Calculated properties

Task: estimate the r²SCAN result for rhombohedral TiCo3 in R-3m (remark: doubtful).
Answer: volume 11.5 Å³/atom
In experiments on TiCo3 (Pm-3m), the volume is 11.80 Å³/atom (diffraction).

Task: estimate the vdW-DF-cx result for beta-Ta2H.
Answer: volume 12.8 Å³/atom

Q: What does PET-MAD-S 1.6 (machine-learned potential) give for rhombohedral LiLaTe2 in R-3m?
A: The volume is 31.6 Å³/atom.

Task: estimate the PBEsol result for cubic ZrIrAgAl in F-43m.
Answer: volume 16.5 Å³/atom

Q: What does HSE06 give for monoclinic ZnCdSn2P2As2 in C2 ([001] axis strained uniaxially by +2%)?
A: The volume is 25.6 Å³/atom.

Task: estimate the PBEsol result for tetragonal Li2LaGaO4 in I-42m.
Answer: volume 11.4 Å³/atom

Task: estimate the LDA result for FeB-type TiSi ((001) plane strained biaxially by +1%).
Answer: volume 14.4 Å³/atom

Task: estimate the OFR2 result for tetragonal ZrGeSb in P4/nmm ([001] axis strained uniaxially by +2%).
Answer: volume 21.0 Å³/atom

Q: What does r²SCAN+rVV10 give for HgSb2 in P-3m1?
A: The volume is 28.6 Å³/atom.

Q: What does r²SCAN+SOC give for monoclinic RbTlPdF3Br in Pm?
A: The volume is 22.3 Å³/atom.

Q: What does r²SCAN give for monoclinic Ca3Sn2PbTe6 in C2/m ((001) plane strained biaxially by -0.5%)?
A: The volume is 32.8 Å³/atom.

Task: estimate the r²SCAN+SOC result for tetragonal LaAg4 in I4/mmm.
Answer: volume 21.8 Å³/atom

Q: What does r²SCAN-L give for LiAlC2O6 in R-3?
A: The volume is 8.6 Å³/atom.

Task: estimate the PET-OMAD-S (machine-learned potential) result for monoclinic Cd4ZnHgSe6 in Cm.
Answer: volume 27.2 Å³/atom

Task: estimate the SevenNet-0 (machine-learned potential) result for tetragonal In7PSb6 in I-4m2.
Answer: volume 35.0 Å³/atom

Task: estimate the MS0 result for orthorhombic KCl in Cmcm.
Answer: volume 38.8 Å³/atom
When KCl (Fm-3m) is measured, the volume is 31.15 Å³/atom (diffraction).

Q: What does r²SCAN give for monoclinic SnPtO4 in P2/m (remark: doubtful)?
A: The volume is 11.4 Å³/atom.

Q: What does r²SCAN give for trigonal BaVPO6 in P312?
A: The volume is 12.9 Å³/atom.
In experiments on BaVPO6 (P21/c), the volume is 13.70 Å³/atom (diffraction).

Task: estimate the PBEsol+D3(BJ) result for ceria (CeO2) in Fm-3m ((111) plane strained biaxially by +0.5%).
Answer: volume 13.0 Å³/atom
As measured, unstrained CeO2 (Fm-3m) has a volume of 13.20 Å³/atom (diffraction).

Task: estimate the SOGGA result for Cu2AuSn2 in P3m1.
Answer: volume 17.9 Å³/atom

Q: What does r²SCAN give for monoclinic Cs2K2Cd4As3P in Cm?
A: The volume is 31.9 Å³/atom.

Q: What does vdW-DF-cx give for Mg3ZnO4 in P-6m2 (+3% uniaxial strain along [11-20])?
A: The volume is 11.5 Å³/atom.

Task: estimate the r²SCAN result for orthorhombic Hg4CdSe2Te3 in Imm2.
Answer: volume 32.9 Å³/atom

Task: estimate the HSEsol+SOC result for tetragonal TiNbWAl in I-4m2.
Answer: volume 16.0 Å³/atom

Task: estimate the r²SCAN result for orthorhombic InAl3Sb4 in Pmm2.
Answer: volume 30.8 Å³/atom

Task: estimate the HSEsol+SOC result for trigonal Ca2Au2PSb in P3m1 (P = 3 GPa).
Answer: volume 21.3 Å³/atom

Q: What does MS-PBEl give for A15 Nb3Si ([110] axis strained uniaxially by -0.5%)?
A: The volume is 16.4 Å³/atom.
Experimentally, unstrained Nb3Si (Pm-3m) has a volume of 18.79 Å³/atom (diffraction).

Q: What does PET-OMat-S (machine-learned potential) give for D019 Ti3Sn in P63/mmc?
A: The volume is 18.0 Å³/atom.

Task: estimate the PBEsol result for monoclinic Cs3Tl2InO6 in C2/m.
Answer: volume 17.5 Å³/atom

Q: What does rev-vdW-DF2 give for Hf4PbGeAs6 in I-42m?
A: The volume is 20.2 Å³/atom.

Q: What does r²SCAN+rVV10 give for tetragonal Sr2AlO3H in I4mm (P = 12 GPa)?
A: The volume is 11.7 Å³/atom.

Q: What does MACE-MPA-0 (machine-learned potential) give for orthorhombic Ti6Nb3Ni2Pd in Cmmm?
A: The volume is 16.0 Å³/atom.